InN₂Sc (space group No. 115), in the GaScN₂ lattice | GW (G0W0 from PBE) | theoretical band gap 2.5 eV
Mn₂PdPt (space group No. 47) | GGA-PBE (remark: not the ground state) | mean atomic volume 15 Å³ per atom
AgLaNb₂O₇ (space group No. 119), pressurized to 10 GPa | GGA-PBEsol | mean atomic volume 13 Å³ per atom; vs observed: AgLaNb2O7 (I41/acd) at ambient pressure: volume 14.63 Å³/atom (diffraction)
Li₂NbO₆Ta (space group No. 146), ε_[0001] = +2%, uniaxial | GGA-PBE | direction-averaged hole mass mh (harmonic mean) 1.803 m_e | strain-induced change in total energy 2.509 meV/atom | uniaxial stress (tension positive) 3.952 GPa
Al₂InO₆Sc (space group No. 44) | mBJ (remark: doubtful) | direction-averaged hole mass mh (harmonic mean) 1.868 m_e
BaPd2Bi2 (space group P4/mmm) | PET-OMat-S (machine-learned potential) | mean atomic volume 28 Å³ per atom
rutile HfO₂, +3.6% [100] uniaxial strain, lateral dimensions fixed | GGA-PBE | average high-frequency dielectric constant 4.684; vs observed: unstrained HfO2 (phase not stated): electronic permittivity 4 (from refractive index squared)
In₂STe (space group No. 69), (001) plane strained biaxially by -1.6% | r²SCAN | theoretical lowest direct bandgap 0.203 eV
B₂N₃Sc (space group No. 8), in the AlB₂N₃ lattice | PBE+D3(BJ) | nearest-neighbor distance averaged over all atoms 1.581 Å | average distance from the Sc site to its 3 nearest neighbors 2.025 Å
GaO₃Sc (space group No. 155), (0001) plane strained biaxially by -2.4% | GGA-PBE | strain-induced change in total energy 14.96 meV/atom | average in-plane stress (tensile positive) -9.291 GPa
GeMoSi₅W₂ (space group No. 8), (100) plane strained biaxially by +3% | GGA-PBEsol | electronic DOS in a window of about ±0.2 eV centered on the Fermi energy 0.131 states/eV per atom | strain-induced change in total energy 38.42 meV/atom | average in-plane stress (tensile positive) 14.26 GPa
zinc-blende SnC (space group F-43m) | RPBE | mean atomic volume 17 Å³ per atom